compound; space group; system; method; remark; ω_max(Γ) [cm-1]; experimental value
CrN (chromium nitride); P-6m2, no. 187; -; SevenNet-l3i5 (machine-learned potential); without LO-TO splitting; 374; CrN (Fm-3m): highest zone-centre phonon = 403 cm⁻¹ (film, 300 K, far-infrared ellipsometry)
Sr2CaGa3Sn3H3; R3; on the lattice of Sr2CaGa3Ge3H3; PET-OMat-S+D3(BJ) (machine-learned potential); without LO-TO splitting; 1303; -
beta-MoSi2; P6222; +3% biaxial strain in the (0001) plane, other dimensions held; DFT-r2SCAN; without LO-TO splitting; 396; unstrained MoSi2 (I4/mmm): highest zone-centre phonon = 440 cm⁻¹ (Raman scattering)
NbWS4; P-6m2, no. 187; (0001) in-plane biaxial strain of +4.5%; GFN1-xTB (tight binding); without LO-TO splitting; 401; -
hcp iridium; -; -; DFT-PBEsol; without LO-TO splitting; 205; -
B4N3P; Pmm2, no. 25; -; GFN1-xTB (tight binding); without LO-TO splitting; 1498; -
Y3TlP4; Pm-3m; -; DFT (LDA); without LO-TO splitting; 291; -
K2SnWO6; Fm-3m, no. 225; -; PET-OMat-S (machine-learned potential); without LO-TO splitting; 855; -
Ni2PAs; P-6m2, no. 187; +3% (0001) biaxial strain, out-of-plane dimension fixed; DFT-PBEsol; without LO-TO splitting; 302; -
LiLaBr4; R-3m; -; vdW-DF-C09; without LO-TO splitting; 275; -
HfSi3C2Ge2; P3m1, no. 156; -; PET-MAD-S 1.6 (machine-learned potential); without LO-TO splitting; 800; -
Ni3Ag; Cmmm, no. 65; -; DFT-PBE; without LO-TO splitting; 301; -